Simulation summary

We ran hybrid DFT (HSE06) on Rb<sub>4</sub>Re<sub>6</sub>S<sub>13</sub> (space group C2/c) and found that its computed band gap is 2.18 eV.

When Ba<sub>2</sub>Mg<sub>3</sub>In<sub>2</sub> (space group C2/m) is calculated with DFT (r2SCAN), the computed band gap is 0.00 eV.

We ran DFT (r2SCAN) on BaMnRhO<sub>6</sub> (space group P312) and found that its computed band gap is 0.07 eV.

When Li3Pb2USe6 (space group C2/m, no. 12) is calculated with hybrid DFT (HSE06), the computed band gap is 1.55 eV.

Experimentally, TeO3 (R-3c) has a band gap of 3.1 eV (reanalysis of a published diffuse reflectance spectrum). When TeO<sub>3</sub> (space group Pnma) is calculated with hybrid DFT (HSE06), the computed band gap is 2.86 eV.

We ran hybrid DFT (HSE06) on Sb<sub>4</sub>O<sub>5</sub>F<sub>2</sub> (space group P2<sub>1</sub>/c) and found that its computed band gap is 3.86 eV.

We ran DFT (r2SCAN) on Ca8IrSn2 (space group C2/m) and found that its computed band gap is 0.00 eV.

We ran DFT (r2SCAN) on Rb2CaZnF6 (space group Fm-3m) and found that its computed band gap is 6.37 eV.

As measured, AgGaSiSe4 (orthorhombic) has a band gap of 2.33 eV (300 K). When AgGaSiSe<sub>4</sub> (space group I-4) is calculated with hybrid DFT (HSE06), the computed band gap is 2.80 eV.

We ran hybrid DFT (HSE06) on K<sub>2</sub>MgNiF<sub>6</sub> (space group P4/mmm) and found that its computed band gap is 6.38 eV.

When Cs2GeTe3O12 (space group R-3m) is calculated with DFT (r2SCAN), the computed band gap is 1.34 eV.

When AgMnOTe (space group P4/nmm) is calculated with hybrid DFT (HSE06), the computed band gap is 0.00 eV.

When RbK2CdBr5 (space group I4/mcm) is calculated with hybrid DFT (HSE06), the computed band gap is 3.99 eV.

When BiSbS<sub>3</sub> (space group C2/m) is calculated with hybrid DFT (HSE06), the computed band gap is 1.18 eV.

When RbCrVI<sub>6</sub> (space group P312) is calculated with hybrid DFT (HSE06), the computed band gap is 1.61 eV.

We ran hybrid DFT (HSE06) on CeInGa<sub>2</sub>I<sub>6</sub> (space group R3) and found that its computed band gap is 2.70 eV.